First-principles data

Calculations on AgMg3Ba2 [R-3m] with TPSS yield a DOS within ~0.2 eV of EF of 0.956 states/eV per atom. Calculations on NiTi2Si [P4/mmm] with SevenNet-l3i5 (machine-learned potential) (remark: without LO-TO splitting) yield an ω_max(Γ) of 403 cm^-1. With DFT (PBEsol), we obtain for Ga4MgO7 [C2/c] (under 1.5 GPa pressure) (remark: without LO-TO splitting) an ω_max(Γ) of 780 cm^-1. With HISS, we obtain for Ga5Sb3Te3 [Pmm2] a theoretical VBM–CBM gap of 0.94 eV. With HSE06 hybrid DFT, we obtain for Pb3CdS4 [Pm-3m] a DOS within ~0.4 eV of EF of 0.060 states/eV per atom, an isotropic shear modulus μ (Hill approximation) of 31.76 GPa, a VRH Young's modulus of 80.87 GPa, a frequency of the highest optical mode at Γ in the computed cell of 130.1 cm^-1, an isotropic Poisson ratio (VRH) of 0.273 and a longitudinal sound velocity vl (polycrystalline) of 3.780 km s⁻¹. Calculations on Hf3Zr5S4 [Cm] with DFT (PBEsol) yield a bulk elastic modulus of 134 GPa. With HSE06 hybrid DFT, we obtain for Sc4AsSb2Bi [P2/m] (-1.2% biaxial strain in the (001) plane) a DOS within ~0.2 eV of EF of 0.106 states/eV per atom, an energy relative to the unstrained structure of 2.703 meV/atom and an average in-plane stress (tensile positive) of -1.537 GPa. Calculations on NbO [Pm-3m] (+2% biaxial strain parallel to (110)) with HSE06 hybrid DFT yield a theoretical VBM–CBM gap of 0.00 eV. Experiment gives unstrained NbO (Pm-3m) a band gap of 0 eV (a metal, no gap). Calculations on In2BaP2 [R-3m] with LMBJ yield a hole effective mass (harmonic mean over directions) of 0.192 mₑ. Calculations on TaLiS3 [R3c] with r2SCAN meta-GGA yield a heat of formation of -1.17 eV atom⁻¹. With DFT (PBEsol), we obtain for GaMgLiO3 [Imm2] (remark: without LO-TO splitting) an ω_max(Γ) of 572 cm^-1. Calculations on ZnCd3S2Te2 [P3m1] (under 6 GPa pressure) with r²SCAN0 yield a theoretical Eg (direct) of 1.970 eV. With optB86b-vdW, we obtain for Y2Zn [I4/mcm] (remark: doubtful: it includes the strain energy of another functional's geometry) a heat of formation of -0.17 eV atom⁻¹. With MACE-MPA-0+D3(BJ) (machine-learned potential), we obtain for Ga5In3Se5S3 [P3m1] a bulk elastic modulus of 34 GPa. With vdW-DF-C09, we obtain for rutile GeO2 [P42/mnm] (+1.5% shear strain between [001] and [110]) a lowest zone-center optical phonon frequency (negative if imaginary) of 93.43 cm^-1. Calculations on Ge2GaSbSe5 [R3m] with MVS yield a theoretical VBM–CBM gap of 0.00 eV. Calculations on Ti3Mo3N4 [P4mm] with HSE06 hybrid DFT yield a DOS within ~0.2 eV of EF of 0.518 states/eV per atom. Calculations on c-Na3PSe4 with HSE06 hybrid DFT yield a theoretical VBM–CBM gap of 2.21 eV. Calculations on IrCrTe [Cmcm] (under +3.6% shear between [010] and [001]) with DFT (PBEsol) yield a DOS within ~0.2 eV of EF of 0.404 states/eV per atom. Calculations on pyroxene-type GaBiO3 (+0.75% biaxial strain parallel to (010)) with DFT (PBEsol) yield a lowest zone-center optical phonon frequency (negative if imaginary) of 17.50 cm^-1, an average ε∞ of 5.301 and a polarization-averaged long-wavelength refractive index of 2.302. With DFT (PBEsol), we obtain for YIn3Sb2Se6 [Cm] a heat of formation of -0.59 eV atom⁻¹. Calculations on NiCN2 [R-3m] (-4.5% biaxial strain in the (0001) plane) with GAM yield a magnetization M of 0.00 μ_B/atom. Calculations on TiMoRu3Ir3 [P4mm] with DFT-LDA yield an atomic volume of 13.8 Å3/atom. Calculations on Mg2GeSiAs4 [I-4] with DD-r²SCANH yield a theoretical Eg (direct) of 2.089 eV.